Calculated properties

Sn2CSi5 in Cmm2 (at 2 GPa) was studied in PBE+D3, where its volume equals 20.2 Å³/atom.
Within SevenNet-l3i5 (machine-learned potential), α-SnCN2H5I3 in Amm2 (-1.5% uniaxial strain along [010]) is found to have a volume of 21.7 Å³/atom. In experiments on unstrained SnCN2H5I3 (Amm2), the volume is 21.13 Å³/atom (340 K, diffraction).
CSi5 in I-4m2 was studied in PBEsol, where its volume equals 16.4 Å³/atom.
Au2Mg in I4/mmm was studied in r²SCAN, where its volume equals 17.5 Å³/atom.
ZrTaCN in P4/mmm was studied in MACE-MPA-0 (machine-learned potential), where its volume equals 11.6 Å³/atom.
Within PBE+D3(BJ), ordered Ta0.5Nb0.5S2 in P-3m1 is found to have a volume of 18.4 Å³/atom.
SiC in I-4m2 was studied in PET-OMAD-S (machine-learned potential), where its volume equals 10.7 Å³/atom. As measured, SiC (R3m) has a volume of 10.34 Å³/atom (diffraction).
Within PET-MAD-S 1.6 (machine-learned potential), Nb4AsP3 in Cc (Cc order with 38% unlike pairs) is found to have a volume of 16.4 Å³/atom.
MnZnSn2O6 in R3 was studied in PET-OMat-S (machine-learned potential), where its volume equals 12.3 Å³/atom.
Within PBE, TiNbO4 in I-4m2 is found to have a volume of 12.6 Å³/atom.
Within PBE, stumpflite (PtSb) (-2% biaxial strain in the (11-20) plane) is found to have a volume of 21.1 Å³/atom. When unstrained PtSb (P63/mmc) is measured, the volume is 20.10 Å³/atom (diffraction).
Within PET-MAD-S 1.6 (machine-learned potential), ordered AlSb0.25P0.75 in P-43m is found to have a volume of 22.6 Å³/atom.